When the (111) surface of NiSi2 [Fm-3m] (12.6 Å film) is calculated with DFT-PBE, the surface energy per unit area is 1.0 J/m².

We ran DFT-PBEsol on a (100) slab of LaCuAl3 [#107] (film 10.6 angstroms in thickness) and found that its average distance from each atom to its closest neighbor is 2.592 Å, its film thickness measured between the outermost atomic centers is 8.760 Å and its minimum atomic pair distance r_min is 2.388 Å.

When Ta3Hf2MnSb2 [#6] is calculated with vdW-DF (remark: doubtful: it includes the strain energy of another functional's geometry), the mixing energy relative to Ta3Mn3Sb2 and Ta3Hf3Sb2 in the Pmm2 structure is -24.68 meV per atom.

We ran DFT (LDA) on the (11-20) surface of MgZnO2 [P-6m2] (7.0 Å film) and found that its ionization energy is 4.9 eV.

We ran DFT-PBE on a (001) slab of rutile tin dioxide (film 6.5 angstroms in thickness) and found that its surface energy per unit area is 1.6 J/m².

When an atomically thin sheet of NbSSe [#186] (2 layers thick) is calculated with PBE+D3(BJ), the cleavage energy is 0.6 J/m².

We ran DFT-PBE on a (010) slab of Si3Ge [#9] (H-passivated thin film, t = 13.5 Å) and found that its work function φ is 4.2 eV.

When SrLiAl [#194] is calculated with SevenNet-l3i5 (machine-learned potential), the bulk modulus is 23 GPa.

We ran DFT-PBE on a neutral Se vacancy (site 2 of 3) in W2Se3Te [P3m1] (24-atom cell, from the pure elements) (remark: doubtful: it includes the strain energy of another functional's geometry) and found that its formation energy is 2.9 eV.

When a (100) slab of Ru2Ir [#71] (film 9.5 angstroms in thickness) is calculated with DFT-r2SCAN, the surface energy per unit area is 3.2 J/m².

When undoped NaCl (Fm-3m) is measured, the band gap is 8.7 eV (single crystal, direct). When Br_{Cl} in sodium chloride (site fraction 1/27) is calculated with DFT-PBEsol, the theoretical width of the largest electronic gap close to EF is 4.845 eV and the theoretical E_LUMO − E_HOMO is 4.845 eV.

We ran PBE+D3(BJ) on neutral Ga_{P} (site 2 of 6) in Ga5AlP6 [#156] (36-atom supercell) (remark: doubtful) and found that its cell spin magnetic moment is 0.115 μ_B and its largest single-site spin moment (m_max) is 0.025 μ_B.

We ran EAM (force field) on a (111) slab of AuCu3-type MgPd3 (film 6.8 angstroms in thickness) and found that its surface energy per unit area is 1.1 J/m².

We ran DFT-HSE06 on an atomically thin sheet of Mo4SeS3Te4 (remark: doubtful) and found that its ionization energy is 6.2 eV.

We ran PBE+D3 on an atomically thin sheet of Bi2Sb2STe5 [#6] (2 layers thick) (remark: doubtful) and found that its ionization energy is 5.2 eV.

In the lab, bulk Sb2S3 (stibnite, Pnma) shows a band gap of 1.72 eV. When an atomically thin sheet of antimony trisulfide [#12] (3 layers thick) is calculated with PBE+D3(BJ), the theoretical band gap Eg is 0.9 eV.

We ran PBE+D3 on a (110) slab of double perovskite Cs2AgInF6 [#225] (film 6.4 angstroms in thickness) and found that its conduction band minimum below the vacuum level is 3.4 eV.

When NbW3SeS3Te4 [#6] is calculated with PBE+D3(BJ), the calculated density is 8.589 g cm⁻³, the average distance from each atom to its closest neighbor is 2.537 Å, the lattice parameter along the a axis is 5.844 Å, the b-axis lattice constant is 3.334 Å, the cell length c is 13.20 Å and the cell angle beta (conventional cell) is 91.52 degrees.

When MgCdHf2Re4Fe4 [#1] is calculated with MACE-MPA-0 (machine-learned potential), the formation energy per atom is 0.0 eV atom⁻¹.

We ran DFT-PBE on a (110)-oriented film of indium phosphide (around 8 angstroms thick, outermost phosphorus swapped out for nitrogen) and found that its conduction band minimum below the vacuum level is 4.6 eV.

When an atomically thin sheet of SnCdSSe [#160] (2 layers thick) is calculated with HSE06@PBE (remark: doubtful), the ionization energy is 5.5 eV.

Measurements on bulk SiO2 (P42/mnm) find an optical gap of 8.75 eV (single crystal, 290 K, optical absorption threshold). We ran HSE06@PBE on the (0001) surface of alpha-quartz SiO2 [P3121] (10.9 Å film) and found that its theoretical minimum direct band gap is 5.723 eV.

When Au2Hg6S3O [#25] is calculated with DFT (LDA) (remark: doubtful: it includes the strain energy of another functional's geometry), the mixing energy relative to AuHg3O2 and AuHg3S2 in the Pmma structure is 9.077 meV per atom.

We ran SCAN on a (010) slab of magnesium germanium arsenide [#33] (film 12.6 angstroms in thickness) and found that its theoretical band gap Eg is 1.3 eV.